DFT results

## intermetallic Au₇Sn (Fm3̄m)
HSE06 results
V/N: 18.2 Å³/atom

## In₂O₃ (indium oxide) (P6₃/mmc)
BLYP results
V/N: 14.8 Å³/atom
experiment: In2O3 (R-3c): volume = 12.61 Å³/atom (diffraction)